First-principles data

## NaY2FeO6 in R-3, -1.5% uniaxial strain along [0001]
hybrid DFT (HSE06) results
calculated bandgap: 2.76 eV

## GaNbS4 in P2/m
DFT-PBEsol results
calculated bandgap: 0.00 eV

## rhombohedral CsGeBr3 in R3m, on the lattice of CsGeCl3
GW (G0W0@PBE) results
calculated bandgap: 1.38 eV

## ordered Hf0.5Ti0.5O2 in C2, +2% (001) biaxial strain
DFT-PBEsol results
calculated bandgap: 2.67 eV
observed: Hf0.5Ti0.5O2 (orthorhombic, Pbcn): optical gap = 3.42 eV (film, as deposited, indirect allowed transition, XPS Hf:Ti 0.48:0.52, optical absorption)

## Ag3As in Pmm2
optB86b-vdW results
calculated bandgap: 0.00 eV

## BiSe2 in C2/m
vdW-DF-cx results
calculated bandgap: 0.56 eV

## Ba2Ag2CSe in P-6m2
RPBE results
calculated bandgap: 0.00 eV

## V2RuCoSi2 in R-3m, (0001) plane strained biaxially by -1.5%, remaining dimensions unchanged
DFT-PBE results
calculated bandgap: 0.00 eV

## KLaTi2O6 in I-42m, +1.6% (001) biaxial strain
r2SCAN+rVV10 results
calculated bandgap: 2.16 eV

## MnTe in I-4m2
DFT (r2SCAN) results
calculated bandgap: 2.01 eV
observed: MnTe (P63/mmc): band gap = 1.27 eV

## ordered In0.25Ga0.75S in P3m1, (0001) plane strained biaxially by +2%, remaining dimensions unchanged
rev-vdW-DF2 results
calculated bandgap: 0.81 eV

## ordered WSe1.5Te0.5 in P3m1
r2SCAN+rVV10 results
calculated bandgap: 0.61 eV